First-principles data

1. orthorhombic perovskite lanthanum gallate: r2SCAN+rVV10 density 7.28 g/cm3, signed distance to the hull of all other phases (positive above) -45 meV atom⁻¹, cohesive energy 6.21 eV per atom; vs experiment: density = 7.208 g/cm³ (perovskite, from unit-cell volume)
2. Ti3Re (Immm): r2SCAN meta-GGA current spin polarization (I_maj − I_min)/(I_maj + I_min) 0.00 %, minimum directional plasma frequency 3.32 eV, largest principal value of the plasma frequency tensor 4.64 eV, ρλ product 11.5 10⁻¹⁶ Ω m², resistivity–mean free path product along the most favorable axis 7.6 10⁻¹⁶ Ω m², ρλ figure of merit along the least favorable axis 16.4 10⁻¹⁶ Ω m²
3. tetragonal AsSiTa (P4/nmm, tetragonal): DFT (PBEsol) cell volume per atom 16 Å³/atom; vs experiment: volume = 16.03 Å³/atom (diffraction)
4. tetragonal BaCu2O2 (I4_1/amd, tetragonal): r2SCAN meta-GGA G-modulus 23 GPa, Young's modulus (Y) 62 GPa
5. Sr3PuN4 (Fmm2): r2SCAN meta-GGA E_form -1.0 eV per atom
6. LaSeF (P63/mmc): r2SCAN meta-GGA density 6.18 g/cm3, signed distance to the hull of all other phases (positive above) -19 meV atom⁻¹, cohesive energy 5.79 eV per atom
7. rhombohedral O6Pr3Tb (R-3, rhombohedral): r2SCAN meta-GGA density 6.55 g/cm3, signed distance to the hull of all other phases (positive above) -2 meV atom⁻¹
8. orthorhombic Al3Fe3Tc2 (Immm, orthorhombic): phonons alone in PBEsol, with the spins held in order, at 300 K phonon-limited electron mean free path at room temperature 2.4 nm, phonon-limited electrical resistivity at room temperature 82.27 μΩ·cm
9. monoclinic vanadium fluorophosphate (C2/c, monoclinic): r2SCAN meta-GGA (remark: the magnetic order is undecided) magnetic moment per atom 0.1 μB/atom
10. beta′-AlNi2Ti: r2SCAN meta-GGA G-modulus 71 GPa, Young's modulus (Y) 189 GPa; vs experiment: AlNi2Ti (phase not stated): Young's modulus = 262.3 GPa (reaction phase in brazed joint, nanoindentation)
11. Pr6OsO12 (R-3), (21-31) surface: r2SCAN meta-GGA surface formation energy 0.8 J/m2
12. ZrTi2Ni (Cmcm), (041) surface, no spin: r2SCAN meta-GGA surface formation energy 2.1 J/m2
13. monoclinic GeO5Sc2 (C2/c, monoclinic): Meep, on r2SCAN with the gap of HSE06 zone efficiency of a planar lens at 365 nm 49.4 %
14. ZnBeO2 (Pna21): r2SCAN meta-GGA phononic thermal conductivity κph parallel to the crystallographic a axis at room temperature from the BTE at the r2SCAN level 21.36 W/(m K), lattice contribution to the thermal conductivity along b at room temperature (Boltzmann transport, r2SCAN meta-GGA) 23.94 W/(m K), lattice thermal conductivity κL in the c direction at room temperature from the phonon BTE with the r2SCAN functional 24.92 W/(m K), phonon mean-free-path at a normalised accumulated thermal conductivity of 0.5 at room temperature (Peierls–Boltzmann equation, r²SCAN) 221.5 nm, direction-averaged phonon thermal conductivity of the isotopically pure crystal at room temperature from the Boltzmann transport equation with r2SCAN 24.61 W/(m K), 4-phonon to total scattering rate ratio for heat-carrying modes (phonon BTE, r2SCAN, 300 K) 3.9 %
15. orthorhombic As4Ba3Pt4 (Immm, orthorhombic): r2SCAN meta-GGA E_form -0.8 eV per atom
16. tetragonal CuLiO (I4/mmm, tetragonal), (110) face: r2SCAN+U VBM depth below vacuum 4.3 eV